Computed values

When Eu2Ag12As7 (P-6) is calculated with PBE+U, the volume is 20.6 A^3/atom.

When InGaAl5As7 (Cm, #8) (under uniaxial strain of +2% in the [010] direction) is calculated with PET-OMat-S (machine-learned potential), the volume is 24.6 A^3/atom.

When SnSi3 (R3m, #160) is calculated with DFT-PBE, the volume is 24.1 A^3/atom.

When PdCuNiSn (Pmn21, #31) is calculated with DFT (LDA), the volume is 13.7 A^3/atom.

When SnSi4C5 (P3m1, #156) (under uniaxial strain of +1% in the [0001] direction) is calculated with DFT-PBE, the volume is 11.7 A^3/atom.

When TiPtSi2 (Pmma, #51) is calculated with DFT-PBE, the volume is 15.0 A^3/atom.

We ran DFT (r2SCAN) on RuNiAl4 (R-3m) and found that its volume is 15.8 A^3/atom.

We ran PET-MAD-S 1.6 (machine-learned potential) on Hf2ZrCP (R3m, #160) and found that its volume is 17.3 A^3/atom.

When Co2Mn (I4/mcm, #140) is calculated with PET-OMat-S (machine-learned potential), the volume is 11.1 A^3/atom.

We ran DFT-PBEsol on Sr6Ru2ZnO12 (C2/m, #12) (+2.4% (001) biaxial strain) and found that its volume is 13.9 A^3/atom.

We ran SevenNet-0 (machine-learned potential) on ZnNiTe2 (P-3m1, #164) and found that its volume is 20.8 A^3/atom.

We ran DFT (r2SCAN) on NbW (Cmmm, #65) (under uniaxial strain of -0.75% in the [010] direction) and found that its volume is 16.7 A^3/atom.

We ran DFT-PBE on ZnAl (Pm-3m, #221) and found that its volume is 16.3 A^3/atom.

When Pb3Se2Te (C2/m, #12) is calculated with GFN1-xTB (tight binding), the volume is 27.3 A^3/atom.

We ran SevenNet-l3i5 (machine-learned potential) on pyrophanite (MnTiO3) (R-3) and found that its volume is 11.3 A^3/atom. As measured, it has a volume of 10.89 Å³/atom (diffraction).

When AuAs3 (P4/mmm, #123) is calculated with DFT-PBE, the volume is 21.0 A^3/atom.

We ran PET-OMat-S (machine-learned potential) on NbSiC2 (R3m, #160) and found that its volume is 12.5 A^3/atom.

When TaCoAl10 (R-3, #148) (-0.8% (0001) biaxial strain) is calculated with PET-MAD-S 1.6 (machine-learned potential), the volume is 14.8 A^3/atom.

We ran PET-OMat-S (machine-learned potential) on CaZrNi10 (P6/mmm, #191) and found that its volume is 13.1 A^3/atom.

We ran CHGNet 0.3.0 (machine-learned potential) on La2FeScO6 (P4/mmm) and found that its volume is 13.0 A^3/atom.

We ran DFT-PBE on Ga2NP (P3m1) (+1.5% biaxial strain in the (0001) plane) and found that its volume is 16.5 A^3/atom.

When NbAg (Pm-3m, #221) is calculated with PBE+rVV10L, the volume is 17.9 A^3/atom.

When C15 YAl2 is calculated with MACE-MPA-0 (machine-learned potential), the volume is 20.4 A^3/atom.

When SiC (I-4m2, #119) (-2% (001) biaxial strain) is calculated with DFT (r2SCAN), the volume is 10.4 A^3/atom. Measurements on unstrained SiC (24-layer polytype, R3m) find a volume of 10.37 Å³/atom (diffraction).